DFT results

Within r²SCAN, a neutral antimony interstitial (Sbᵢ) in monoclinic Zr₄GeSb₇ [Pm, monoclinic] (24 atoms/cell) is found to have a largest host-atom relaxation distance of 2.237 Å. Within HSEsol, the (11-20) surface plane of rhombohedral PbCdSeTe [R3m, rhombohedral] (film thickness 8.5 Å) is found to have an E_vac − E_VBM of 5.23 eV. Within GGA-PBEsol, the (111) surface of L12 TiPd3 [Pm-3m] (8.9 Å film) is found to have a mean nearest-neighbour distance of 2.586 Å, an extent of the slab's atomic coordinates along the surface normal of 6.724 Å and a smallest interatomic separation of 2.580 Å. orthorhombic Na-Li compound Na₂Li [Cmcm, orthorhombic] was studied in DFT-LDA, where its D(E) averaged from about 0.4 eV below to about 0.4 eV above EF equals 0.460 states/eV per atom, its isotropically averaged Drude plasma energy equals 5.827 eV and its direction-averaged ρλ equals 13.51 10⁻¹⁶ Ω m². LiSrSb [Pnma] was studied in DFT-LDA, where its a equals 7.860 Å, its b-axis length equals 4.740 Å, its lattice constant c equals 8.252 Å, its crystal density equals 4.673 g/cc, its mean nearest-neighbour distance equals 2.938 Å and its smallest interatomic separation equals 2.796 Å. Experimentally, it has a = 8.044, b = 4.816, c = 8.455 Å (diffraction, on the paper's own axes). The (11-20) surface plane of hexagonal close-packed Ti (film thickness 10.3 Å) was studied in GGA-PBEsol (remark: doubtful: it includes the strain energy of another functional's geometry), where its surface energy σ equals 2.10 J/m². In experiments on Ti (P63/mmc), the mean surface energy is 1.7 J/m². Within GGA-PBE, Au4BrCl3 [Imm2] is found to have a hole conductivity effective mass (directional harmonic mean) of 0.671 m_e and an alloy formation enthalpy from the I41/amd parent compounds AuCl and AuBr of 0.287 meV atom⁻¹. Within DFT-LDA, the (11-20) surface plane of rhombohedral GaAl₃Sb₄ (gallium aluminum antimonide) [R3m, rhombohedral] (film thickness 8.8 Å) (remark: doubtful: it includes the strain energy of another functional's geometry) is found to have a surface energy σ of 0.70 J/m². Within GGA-PBEsol, cubic BaSrTi₂O₆ (barium strontium titanium oxide) [Fm-3m, cubic] is found to have a V/N of 12.3 Å³/atom. The (11-20) surface plane of trigonal C₂Si [P3m1, trigonal] (film thickness 4.4 Å) was studied in MACE-MPA-0 (machine-learned potential), where its surface energy σ equals 1.39 J/m². A neutral interstitial oxygen atom (Oᵢ) in trigonal AlBN₂ [P3m1, trigonal] (36-atom supercell at -1.6% (0001) epitaxial strain) was studied in GGA-PBEsol, where its largest host-atom relaxation distance equals 0.613 Å. Within GGA-PBE, cubic BaCaRu₂O₆ (barium calcium ruthenium oxide) [Fm-3m, cubic] is found to have a V/N of 12.6 Å³/atom. Within PBE+D3(BJ), a 2D sheet of orthorhombic VOF [Pmmn, orthorhombic] (number of layers: 1) is found to have a mean nearest-neighbour distance of 1.968 Å, a thickness between the outermost atoms of 4.306 Å, an a of 3.082 Å and a b-axis length of 3.831 Å. The (110) surface plane of theta-Al₂O₃ [C2/m, monoclinic] (film thickness 8.6 Å) was studied in GGA-PBE, where its surface energy σ equals 1.79 J/m². In the lab, Al2O3 (phase not stated) shows a mean surface energy of 0.905 J/m² (polycrystal). Within GGA-PBE, Ga substituting for Co in CoCl2 [I-42d] (1 in 10) is found to have a total spin moment per cell of 2.003 μ_B and a largest single-site spin moment (m_max) of 2.323 μ_B. Within GGA-PBEsol, the (11-20) surface plane of rhombohedral NaMoO₂ (sodium molybdenum oxide) [R-3m, rhombohedral] (film thickness 4.2 Å) is found to have an electron work function of 2.46 eV.